GeBi4Te7 (P-3m1)
functional: optB88-vdW
calculated widest gap near the Fermi level: 0.455 eV
calculated gap between filled and empty levels: 0.455 eV
expt.: band gap 0.21 eV (electrical resistivity)

orthorhombic Hf1 S4 Sn1 (No. 74)
functional: PET-MAD-S 1.6 (machine-learned potential)
remark: without LO-TO splitting
highest zone-center phonon: 334 cm⁻¹

monoclinic sodium lithium carbonate (NaLiCO3) (No. 12)
functional: PBE+D4
formation energy: -1.7 eV per atom

trigonal Ga1 La1 Te3 (No. 156)
functional: PBE+D3(BJ)
volume: 34 Å³ per atom

aluminium arsenide (AlAs), slab model of the (110) surface, about 14 Å thick
functional: DFT-PBEsol
ionization energy: 5.4 eV

trigonal Al1 Ga1 N2 (No. 156), Al(Ga)⁰ center, under -2% of biaxial strain in the (0001) plane, 36-atom cell, from the pure elements
functional: PBE+D3
remark: doubtful: it includes the strain energy of another functional's geometry
formation energy: -2.1 eV

WSSe (P3m1), As substituting for Se (site 2 of 4), 1 in 12
functional: PBE+D3(BJ)
substitution energy: 1.5 eV

wurtzite zinc telluride, (10-10) face, 11.1 Å film
functional: DFT-PBEsol
surface energy: 0.3 J/m²
expt.: ZnTe (F-43m): surface energy 0.56 J/m² ((110) face, fracture energy, fracture experiments)

Cu2Al3 (Immm), neutral Al vacancy (next to 7 Al and 5 Cu), 35-atom cell
functional: DFT-PBEsol
density of states within about 0.4 eV of the Fermi level: 0.354 states/eV per atom

wurtzite indium monophosphide, (11-20) face, 4.2 Å film
functional: DFT-r2SCAN
surface energy: 0.6 J/m²
expt.: InP (F-43m): surface energy 0.86 J/m² ((110) face, fracture surface energy)

Ga3PAsSb (P3m1), (11-20) surface, 4.1 Å film
functional: DFT-PBEsol
ionization energy: 5.2 eV

orthorhombic Ag1 Bi1 Cl2 O1 (No. 63)
functional: DFT (LDA)
calculated smallest direct gap: 0.767 eV

hcp Hf (P63/mmc), (11-20) surface, 8.0 Å film
functional: DFT-PBE
calculated band gap: 0.0 eV
expt.: bulk Hf (P63/mmc): band gap 0 eV (a metal, no gap)

w-boron nitride, (10-10) face, 4.4 Å film
functional: DFT-PBEsol
ionization energy: 5.8 eV

InAl3Ga2N6 (P1)
functional: DFT-PBEsol
density: 5.038 g/cm³
mean distance to the nearest neighbour: 1.919 Å
lattice constant a: 5.548 Å
lattice constant b: 5.548 Å
lattice constant c: 6.089 Å
mean distance from Ga to its 4 nearest neighbours: 1.957 Å

TaNbN2 (Imm2), (100) surface, 5.9 Å film
functional: DFT-PBE
work function: 4.2 eV

monoclinic Ca4 Sr3 (No. 8)
functional: PBE+D3(BJ)
density of states within about 0.4 eV of the Fermi level: 1.184 states/eV per atom

Al4P3As (R3m), neutral As vacancy, 32-atom cell
functional: DFT-PBE
mean outward shift of the defect site's first shell of neighbours: -0.166 Å
largest shift of a host atom: 0.170 Å

CsCl, (001) film, about 14 Å thick, with Tl for the outermost Cs
functional: DFT-PBE
calculated smallest direct gap: 3.513 eV

Na2Te (Pnma), (010) surface, 4.8 Å film
functional: DFT-PBE
mean distance to the nearest neighbour: 3.008 Å
distance between the film's outermost nuclei: 2.847 Å
shortest distance between two atoms: 3.004 Å

orthorhombic B4 Mo1 Nb1 (No. 47), V(B)⁰ center (site 1 of 2), 24-atom cell, from the pure elements
functional: DFT-PBEsol
formation energy: 0.2 eV

rhombohedral Ge1 S1 Sn1 Te1 (No. 160), (11-20) face, 8.3 Å film
functional: DFT (LDA)
ionization energy: 5.0 eV

hexagonal ferrous telluride (No. 194), (11-20) face, 6.0 Å film
functional: DFT-r2SCAN
calculated band gap: 0.0 eV

SnSiO4 (Cmmm), (010) surface, 13.0 Å film
functional: DFT (LDA)
calculated smallest direct gap: 1.236 eV

rhombohedral Ag2 Al1 Cu2 (No. 160), (11-20) face, 5.6 Å film
functional: DFT-PBE
remark: doubtful: it includes the strain energy of another functional's geometry
surface energy: 1.0 J/m²

β-NaS (P63/mmc), neutral S interstitial, under +1% of biaxial strain in the (0001) plane, 32-atom cell
functional: r²SCAN+D3(BJ)
calculated widest gap near the Fermi level: 1.690 eV
calculated gap between filled and empty levels: 1.690 eV

rhombohedral Bi2 Se1 Te2 (No. 166), 2D sheet, 2 layers
functional: rev-vdW-DF2
electron affinity: 4.8 eV

hexagonal calcium hydride chloride (CaHCl) (No. 194), (11-20) face, 5.8 Å film
functional: DFT-PBE
surface energy: 0.5 J/m²

TiVMnCo (P4mm)
functional: DFT-PBE
magnetic moment: 0.2 μB per atom

YSc4AlN6 (Cm)
functional: MACE-MPA-0 (machine-learned potential)
volume: 12 Å³ per atom

triclinic Al1 Ca1 Ga3 O7 (No. 1)
functional: DFT-PBE
shear modulus (Hill average): 38.18 GPa
Young's modulus (Hill average): 102.0 GPa
highest zone-centre vibration of the computed cell: 829.6 cm⁻¹
energy of mixing from CaGa4O7 and CaAl4O7 in the C2/c structure: 2.926 meV/atom
Poisson's ratio (Hill average): 0.336
longitudinal speed of sound in a polycrystal: 6.283 km/s

In2Ga2P3Bi (Cm), (010) surface, 10.2 Å film
functional: DFT-r2SCAN
calculated smallest direct gap: 1.104 eV